DFT results

1. alpha-FeP4, with r2SCAN cell and atomic positions: DD-r²SCANH computed band gap 1.69 eV [experimental value: band gap 0.32 eV (monoclinic, 300 K, thermal gap, twice the resistivity activation energy, resistivity vs temperature)]
2. tetragonal CsPb2Br5 [I4/mcm]: AM05 computed band gap 3.06 eV [experimental value: optical gap 3.54 eV (tetragonal layered, powder, solid-state electronic absorption)]
3. monoclinic SrMgF4 [P21]: r²SCAN computed band gap 7.74 eV
4. CrF3 [R-3c]: revTPSS computed band gap 2.22 eV